Calculated properties

1. YLiRb2F6 (Fm-3m, no. 225): DFT-HSE06 theoretical least direct gap 9.35 eV, theoretical band gap with spin-orbit coupling 9.34 eV
2. ordered BiTe0.5S2.5 (Cmcm, no. 63): r²SCAN+rVV10 magnetic moment 0.0 μB/atom
3. Ra2SiS4 (Pnma): DFT-r2SCAN density 5.16 g/cm³, energy above competing phases -61 meV/atom, cohesive energy 4.62 eV/atom
4. AuPt3 (R-3m, no. 166): DFT-r2SCAN density 20.56 g/cm³, energy above competing phases 30 meV/atom, cohesive energy 5.09 eV/atom, states at Fermi level 1.26 per eV per atom
5. Ti8Si (C2/m, no. 12): DFT-r2SCAN (remark: the magnetic order is undecided) largest atomic moment 0.43 μB, magnetisation 0.00 T, size of the spin polarisation at Fermi level 0.00 %
6. CoCaAsH (P4/nmm, no. 129), double counting: fixed, kelvin: 600: r²SCAN+DMFT at 600 K with a fixed double counting, paramagnetic paramagnet's gap by DMFT 0.0 eV, mass enhancement by DMFT 1.49, electronic heat capacity coefficient γ by DMFT, per formula unit 11.1 mJ/(mol K²), paramagnet's largest lasting local moment along one axis by DMFT 0.29 μB, largest instantaneous local moment along one axis by DMFT 1.43 μB
7. D022 HfGa3 (I4/mmm): DFT-r2SCAN volume 17 Å³/atom [observed: volume = 17.01 Å³/atom (diffraction)]
8. TmTlS2 (R-3m, no. 166): r²SCAN+rVV10 shear modulus 32 GPa, Young's modulus 81 GPa
9. ordered Hg0.5Cd0.5Se0.5S0.5 (R3m, no. 160), H_{i}: the study of a defect in HSE06 (with r²SCAN's lattice and size correction) formation energy of interstitial H⁺ at the valence-band top, from H2 gas, by HSE06 0.22 eV
10. Ta2N3(013) surface (P21/m, no. 11): DFT-r2SCAN surface energy 1.7 J/m2
11. ZnMg2O3 (P-3m1, no. 164): G₀W₀@r²SCAN theoretical excess of the least direct gap over the band gap by G0W0, before the exciton 0.12 eV
12. As2SeS2 (P21/c, no. 14), start: r²SCAN: G₀W₀@r²SCAN least direct gap by G0W0 from r2SCAN 2.14 eV, excess of the least direct gap over the band gap by G0W0 from r2SCAN 0.13 eV
13. VFeSbO6 (P42nm, no. 102): HSE06 (on a learned potential's structures, which DFT didn't relax again where its forces were small, with any size correction from that potential's own relaxations, and in HSE06's lattice) migration barrier for interstitial Cu along the easiest path, by HSE06 1.151 eV
14. Ga4Co3Mn (P4/mmm, no. 123), V_{Mn}^0: DFT-r2SCAN change of the net moment by a vacancy -2.52 μB
15. ordered CuGaTe0.5Se1.5 (C2, no. 5): DFT-HSE06 theoretical least direct gap 1.30 eV, theoretical band gap with spin-orbit coupling 1.19 eV
16. Al9Ir3Ca2 (Cmcm, no. 63): DFT-r2SCAN bulk modulus 120 GPa
17. RhSi2O(PO4)3 (P321), (01-12) surface: DFT-r2SCAN work function 8.0 eV
18. neodymium chromite (NdCrO3) (Pnma, no. 62), (100) facet: r²SCAN+U adsorption energy of H on an anion -0.46 eV
19. ordered In0.5GaAl0.5O3 (C2/c, no. 15), Cu_{i}: r²SCAN, against HSE06's band edges defect's deepest level, from the nearer band edge 1.40 eV
20. Ho3Ge2Si3 (P-62c): DFT-r2SCAN formation energy -0.7 eV/atom
21. low-temperature argyrodite Cu8GeS6: DFT-r2SCAN density 5.43 g/cm³, energy above competing phases 71 meV/atom, cohesive energy 3.76 eV/atom [observed: density = 5.24 g/cm³ (α, experimental density)]
22. V7Ga8ScO24 (P-3m1, no. 164): r²SCAN+U (remark: the magnetic order is undecided) magnetic moment 0.3 μB/atom
23. K4TeO5 (I4): DFT-r2SCAN density 3.39 g/cm³, energy above competing phases -65 meV/atom, cohesive energy 3.59 eV/atom
24. carbon dioxide (CO2) (Cmce, no. 64): derived from HSE06, and from the study of self-trapping (r²SCAN+rVV10, with the carrier's self-interaction removed), with any spin-orbit correction theoretical band gap, with any spin-orbit shift, less the depth of the self-trapped hole's level 7.71 eV